Computed values

## Hg2Cu3 [C2/m]
HSE06 results
volume per atom: 15.7 Å3/atom

## In2Ga2PAs3 [Pmm2]
PBEsol results
volume per atom: 24.6 Å3/atom

## Co4PtNi [P6/mmm], P = 12 GPa
r2SCAN+rVV10 results
volume per atom: 11.1 Å3/atom

## Rb3AuBr2 [I4/mmm]
HSE06 results
volume per atom: 43.4 Å3/atom

## NiNb2O6 (nickel niobate) [C2/m]
PBEsol results
volume per atom: 11.8 Å3/atom
experiment: NiNb2O6 (Pbcn): volume 11.16 Å³/atom (diffraction)

## Ga4P3N [Cm]
LDA results
volume per atom: 17.7 Å3/atom

## CaTl2I4 [C2/m], -3.6% uniaxial deformation along [010]
PBEsol results
volume per atom: 40.9 Å3/atom

## Mg2GaSi [Amm2]
SevenNet-l3i5 (machine-learned potential) results
volume per atom: 19.6 Å3/atom

## In2O3 (indium oxide) [P63/mmc], P = 2 GPa
HSE06 results
volume per atom: 13.2 Å3/atom
experiment: In2O3 (R-3c) at ambient pressure: volume 12.61 Å³/atom (diffraction)

## Mn [R-3m]
HSE06 results
volume per atom: 10.2 Å3/atom
experiment: Mn (I-43m): volume 12.20 Å³/atom (diffraction)

## Hf2Zr2S3Se5 [P3m1], +3% equibiaxial strain in (0001)
rev-vdW-DF2 results
volume per atom: 25.0 Å3/atom

## InGa3Al2P6 [P3m1]
r2SCAN results
volume per atom: 21.2 Å3/atom